First-principles data

| Compound | Symmetry | Case | expt. | Theory | Volume [Å3/atom] |
|---|---|---|---|---|---|
| rutile GeO2 | P42/mnm | - | volume = 9.26 Å³/atom (diffraction) | SevenNet-l3i5 (machine-learned potential) | 9.7 |
| Au3InSn4 | P-3m1 | -1.5% biaxial strain in the (11-20) plane | - | PET-MAD-S 1.6 (machine-learned potential) | 24.3 |
| 4H-silicon carbide | - | at 6 GPa | SiC (R3m) at ambient pressure: volume = 10.33 Å³/atom (diffraction) | PBE | 10.2 |
| ilmenite-type manganese metagermanate | R-3, #148 | - | MnGeO3 (Pbca): volume = 12.07 Å³/atom (diffraction) | PBE+U | 10.9 |
| Pd2Au3In2Sb3 | P2/m, #10 | - | - | PBEsol | 21.0 |
| SrPbTiSnO6 | Pmm2, #25 | -3% biaxial strain in the (001) plane | - | LDA | 12.3 |
| Ga3NAs2 | P3m1, #156 | - | - | PET-OMat-S (machine-learned potential) | 19.6 |
| LuY2Ni3Sb3 | P3m1, #156 | - | - | PBE | 21.1 |
| MgZn3O4 | I-42m, #121 | -0.75% biaxial strain in the (001) plane | - | PBE | 12.3 |
| ZrCr3B2 | P6/mmm, #191 | - | - | PBE | 11.5 |
| Mo3Ru6Co | P3m1, #156 | -1.5% biaxial strain in the (0001) plane | - | PBEsol | 13.4 |
| copper(I) tetrachloroaluminate | Cmmm, #65 | - | CuAlCl4 (Pna21): volume = 25.06 Å³/atom (293 K, diffraction) | LDA | 19.1 |
| rutile HfO2 | P42/mnm | - | HfO2 (P21/c): volume = 11.53 Å³/atom (diffraction) | PET-MAD-S 1.6 (machine-learned potential) | 12.5 |
| iron(III) oxide | R-3c, #167 | -1% uniaxial strain along [11-20] | unstrained Fe2O3 (R-3c): volume = 10.09 Å³/atom (diffraction) | CHGNet 0.3.0 (machine-learned potential) | 10.6 |
| Cd5S3Se2 | R3m, #160 | -1.5% biaxial strain in the (11-20) plane | - | PET-MAD-S 1.6 (machine-learned potential) | 26.3 |
| lithium orthothiophosphate | I-42m, #121 | - | - | PET-MAD-S 1.6+D3(BJ) (machine-learned potential) | 18.9 |
| In2AlAs2Sb | P3m1, #156 | at 2 GPa | - | SCAN | 27.3 |
| gallium(III) nitride | P6_3/mmc, #194 | at 6 GPa | GaN (P63mc) at ambient pressure: volume = 11.52 Å³/atom (diffraction) | LDA | 12.9 |
| LaPt2Si | R-3m, #166 | - | - | SevenNet-0 (machine-learned potential) | 20.8 |
| Pb2GeSi5 | Cmm2, #35 | -0.8% uniaxial strain along [001] | - | PET-OMat-S (machine-learned potential) | 25.4 |
| Cs2PbO3 | Cmc2_1, #36 | +1% uniaxial strain along [001] | - | PBE | 23.7 |
| Pd3AuSn2 | P-3m1, #164 | -2% uniaxial strain along [1-100] | - | PET-OMat-S (machine-learned potential) | 17.8 |
| GaAlAsSb | Pmm2, #25 | -2% biaxial strain in the (001) plane | - | SevenNet-0+D3(BJ) (machine-learned potential) | 25.2 |
| NbWCr2N2 | P4/nmm, #129 | - | - | LDA | 10.6 |
| Heusler Ni2MgIn | - | - | - | PBEsol | 14.2 |
| In3Sn | Cmmm, #65 | +1.5% biaxial strain in the (010) plane | - | r²SCAN | 27.1 |
| Ru3Ni | Pmmm, #47 | at 2.5 GPa | - | PBEsol | 12.6 |
| Li3Cd | Fm-3m, #225 | - | - | LDA | 16.5 |
| ZrTiSi2 | Pmn21 | -0.5% biaxial strain in the (001) plane | - | PBEsol | 15.8 |
| Cd3ZnS4 | P-43m, #215 | +1% biaxial strain in the (001) plane | - | PET-OMat-S (machine-learned potential) | 24.7 |
| SnSi2 | Imm2 | - | - | MACE-MPA-0 (machine-learned potential) | 25.1 |
| lithium metaborate | I-42d, #122 | - | LiBO2 (P21/c): volume = 9.26 Å³/atom (diffraction) | MACE-MPA-0 (machine-learned potential) | 7.4 |